Calculated properties

PBE+D3(BJ) gives HfTiS4 in P-3m1 (-1% biaxial strain in the (0001) plane) a lattice constant a of 3.464 Å, a lattice constant c of 11.31 Å, a density of 5.011 g/cm³, a mean distance to the nearest neighbour of 2.473 Å, a shortest distance from S to its first shell of neighbours of 2.434 Å and a longest distance from S to its first shell of neighbours of 2.513 Å.
GGA-PBEsol gives tetragonal Al2AgCo in P4/mmm, no. 123 (AFM, alternating (001) planes) a lattice constant a of 2.863 Å, a lattice constant c of 6.673 Å, a density of 6.703 g/cm³ and a mean distance to the nearest neighbour of 2.544 Å.
GGA-PBE predicts that tetragonal ordered Hf0.75Ti0.25N in I4/mmm, no. 139 has a lattice constant a of 4.482 Å, a lattice constant c of 8.949 Å, a density of 11.81 g/cm³, a mean distance to the nearest neighbour of 2.237 Å, a shortest distance from N to its first shell of neighbours of 2.234 Å and a longest distance from N to its first shell of neighbours of 2.241 Å.
GGA-PBE gives HfTaFe4 in P63mc (-0.75% biaxial strain in the (0001) plane) a lattice constant a of 4.827 Å, a lattice constant c of 7.970 Å, a density of 12.04 g/cm³, a mean distance to the nearest neighbour of 2.546 Å, a shortest distance from Hf to its first shell of neighbours of 2.831 Å and a longest distance from Hf to its first shell of neighbours of 2.968 Å.
PBE+D3(BJ) gives trigonal ordered AlSe0.75S0.25 in P3m1, no. 156 ((0001) plane strained biaxially by -3%) a lattice constant a of 3.574 Å, a lattice constant c of 16.36 Å, a density of 3.458 g/cm³, a mean distance to the nearest neighbour of 2.388 Å, a shortest distance from S to its first shell of neighbours of 2.318 Å and a longest distance from S to its first shell of neighbours of 2.318 Å.
GGA-PBE gives triclinic Pb4AsTe2Br in P-1, no. 2 (C2/m-type ordering) a lattice constant a of 4.526 Å, a lattice constant b of 7.918 Å, a lattice constant c of 8.029 Å, a density of 7.603 g/cm³ and a mean distance to the nearest neighbour of 3.091 Å.
GGA-PBEsol predicts that orthorhombic CdCa3O4 in Cmmm, no. 65 has a lattice constant a of 6.689 Å, a lattice constant b of 9.510 Å, a lattice constant c of 3.375 Å, a density of 4.589 g/cm³, a mean distance to the nearest neighbour of 2.362 Å and a shortest distance from Ca to its first shell of neighbours of 2.344 Å.
GGA-PBEsol predicts that trigonal MgPb2Se2Te in P-3m1, no. 164 (+0.8% axial strain in the [0001] direction) has a lattice constant a of 4.223 Å, a lattice constant c of 10.62 Å, a density of 7.330 g/cm³, a mean distance to the nearest neighbour of 2.963 Å, a shortest distance from Pb to its first shell of neighbours of 3.066 Å and a longest distance from Pb to its first shell of neighbours of 3.171 Å.
GGA-PBE gives cubic boron nitride (BN) in F-43m, no. 216 (pressure: 1.5 GPa) a lattice constant a of 3.621 Å, a density of 3.473 g/cm³, a mean distance to the nearest neighbour of 1.568 Å, a shortest distance from N to its first shell of neighbours of 1.568 Å, a longest distance from N to its first shell of neighbours of 1.568 Å and a change in volume of -0.399 %. When BN (cubic, F-43m) at ambient pressure is measured, the density is 3.49 g/cm³ (polycrystal, compact pressed at 2440 C, no residual graphitic BN, water immersion). When BN (zincblende, F-43m) at ambient pressure is measured, a = 3.616 Å (X-ray powder diffraction).
GGA-PBE predicts that monoclinic Ir2VRuSi8 in P2/m, no. 10 (pressure: 2.5 GPa) has a lattice constant a of 7.612 Å, a lattice constant b of 3.847 Å, a lattice constant c of 7.593 Å, a density of 7.105 g/cm³, a mean distance to the nearest neighbour of 2.469 Å and a mean distance from the V site to its 8 nearest neighbours of 2.508 Å.
GGA-PBEsol predicts that SrZrO3 in Amm2 (at 1.5 GPa) has a lattice constant a of 4.103 Å, a lattice constant b of 5.805 Å, a lattice constant c of 5.858 Å, a density of 5.400 g/cm³, a mean distance to the nearest neighbour of 2.145 Å and a mean distance from the Sr site to its 5 nearest neighbours of 2.720 Å. In the lab, SrZrO3 (Pnma) at ambient pressure shows a density of 5.45 g/cm³.
PBE+U predicts that CaNi2O3 in Immm has a lattice constant a of 3.113 Å, a lattice constant b of 4.495 Å and a lattice constant c of 9.260 Å.